Computed values

At the r²SCAN level, MgZnGa (space group C2/m) (remark: metallic, and in good metals electrons carry most of the heat) shows a Pugh ratio (K/G) of 2.93, a longitudinal wave velocity of 4.32 km/s, a transverse speed of sound of 2.09 km/s, a Debye sound velocity vD of 2.35 km/s, a θ_Debye of 270 K and a minimum lattice contribution to the thermal conductivity of 0.70 W m⁻¹ K⁻¹.

At the r²SCAN level, marcasite-type osmium ditelluride shows an average QTAIM charge of Os of -0.18 e and an average QTAIM charge of Te of 0.09 e.

According to r²SCAN, La12Fe6Ge (space group Im-3) has a Bader volume averaged over La sites of 29.1 Å³, a Bader volume averaged over Fe sites of 24.1 Å³ and a Bader volume averaged over Ge sites of 41.4 Å³.

At the r²SCAN level, Sc5Zr4Zn (space group P4/mmm) shows an unscreened Drude ħω_p of 2.73 eV, an unscreened plasma energy (minimum over polarisation directions) of 1.57 eV, a lowest bulk plasmon energy of 14.71 eV, a Q_LSP (−ε′/ε″) at 633 nm of 0.13, a solar absorptance of an opaque sample of 40 % and a luminous transmittance T_lum for a 10 nm thin film of 28 %.

According to r²SCAN, LaScRuO6 (space group P312) has a CIELAB lightness L* of 60, a CIE 1976 a* coordinate of -4, a yellowness (b*) of 0.00 and a C*ab of 4.

According to r2SCAN+rVV10, Rb2Tb2NpS6 (space group C2/m) has a minimum Np–S interatomic distance of 2.70 Å, a minimum Tb–S interatomic distance of 2.75 Å and a minimum Rb–S interatomic distance of 3.33 Å.

According to r²SCAN, europium(II) chloride fluoride (space group P4/nmm) has a formation energy of -3.32 eV atom⁻¹.

At the r2SCAN+U level, α-manganese(II) pyrovanadate (space group P-1) shows a V/N of 12.8 Å³ per atom. In the lab, Mn2V2O7 (C2/m) shows a volume of 12.85 Å³/atom (diffraction).

According to r2SCAN+U shifted to the HSE06 gap, ZnCoTi(PO4)3 (space group R3c) has a refractive index extrapolated to infinite wavelength of 1.86, a high-frequency dielectric constant ε∞ of 3.46, a real refractive index (589 nm) of 1.94, a double refraction at long wavelengths of 0.006, a birefringence (λ = 589 nm) of 0.004 and an Abbe number Vd of 11.

At the r²SCAN level, WNi12Ge3 (space group P4/mmm) shows a Vzz at the W nucleus of 9.78 ×10²¹ V/m² and an electric field gradient asymmetry η at the tungsten nucleus of 0.00.

According to r2SCAN+rVV10, Tl4Ta2Se11 (space group P-1) has a number of 6s electrons per thallium atom in filled states of 1.9, an occupied Tl 6s band center relative to the valence band maximum of -4.46 eV, a number of 6p electrons per thallium atom in filled states of 1.0, a number of 5d electrons per tantalum atom in filled states of 3.7, a number of 4p electrons per selenium atom in filled states of 4.3 and an occupied Se 4p band center relative to the valence band maximum of -2.76 eV.

According to r2SCAN+rVV10, LaTaS4 (space group I41/amd) has a magnitude of the Ta quadrupole coupling constant of 511 MHz, a highest ν_NQR(Ta) of 110 MHz, a Vzz at the S nucleus of 1.71 ×10²¹ V/m², an electric field gradient asymmetry η at the sulfur nucleus of 0.44, a magnitude of the S quadrupole coupling constant of 2.86 MHz and a highest ν_NQR(S) of 1.48 MHz.

According to r2SCAN+U, MnSc3O7 (space group P21) has a number of 3d electrons per manganese atom in filled states of 4.7, an occupied Mn 3d band center relative to the valence band maximum of -3.70 eV, a number of 3d electrons per scandium atom in filled states of 1.1, an occupied Sc 3d band center relative to the valence band maximum of -2.62 eV, a number of 2p electrons per oxygen atom in filled states of 4.9 and an occupied O 2p band center relative to the valence band maximum of -2.31 eV.

According to r²SCAN, MgAu(SeO3)2 (space group C2/m) has a formation energy of -1.06 eV atom⁻¹.

According to r²SCAN, TaNb3Mn4 (space group P4/mmm) has a calculated energy gap including spin-orbit interaction of 0.00 eV.

At the r2SCAN+rVV10 shifted to the HSE06 gap level, lead monotelluride (space group Cmcm) shows a calculated offset of the absorption onset above the band gap of 0.42 eV, a direct-transition absorption onset at α = 10 × 10⁴ cm⁻¹ of 1.72 eV, an absorption coefficient at 589 nm from direct transitions of 62 per μm and a theoretical maximum power conversion efficiency of a 0.5 μm thick solar cell from direct absorption of 20.8 %.

At the r²SCAN level, fluoride garnet Na3Li3In2F12 shows a C11 of 75.7 GPa, a C12 of 28.1 GPa and a C44 of 19.0 GPa.

According to HSE, Gd2SnAt2 (space group P-3m1) has a calculated E_gap of 0.26 eV.

According to r2SCAN+rVV10, MgNi2Bi4 (space group Cmcm) has a real relative permittivity (n² − k²) at 633 nm of 2.3 and an imaginary part of the dielectric function at 633 nm of 19.

According to r²SCAN, GdMgNi4 (space group F-43m) has a magnetic moment per atom of 1.06 μ_B/atom.

According to r²SCAN, rubidium ditungstate (space group Pbam) has a minimum W–O interatomic distance of 1.76 Å and a minimum Rb–O interatomic distance of 2.77 Å.

At the r²SCAN level, tricalcium orthophosphate (space group R-3m) shows a number of 3p electrons per phosphorus atom in filled states of 1.0, an occupied P 3p band center relative to the valence band maximum of -4.80 eV, a number of 2p electrons per oxygen atom in filled states of 5.2 and an occupied O 2p band center relative to the valence band maximum of -2.46 eV.

At the r2SCAN+U shifted to the HSE06 gap level, K2RaMnV2O8 (space group P-3m1) shows a direct-transition absorption onset at α = 1 × 10⁴ cm⁻¹ of 4.25 eV, a calculated offset of the absorption onset above the band gap of 0.20 eV, a direct-transition absorption onset at α = 10 × 10⁴ cm⁻¹ of 4.35 eV, an absorption coefficient at 589 nm from direct transitions of 0.00 per μm and a theoretical maximum power conversion efficiency of a 0.5 μm thick solar cell from direct absorption of 0.0 %.

At the r²SCAN level, Sc5Ni4In (space group P4/mmm) shows a C11 of 166 GPa, a C12 of 70.2 GPa, a C13 of 75.8 GPa, a C33 of 148 GPa, a C44 of 50.3 GPa and a C66 of 47.2 GPa.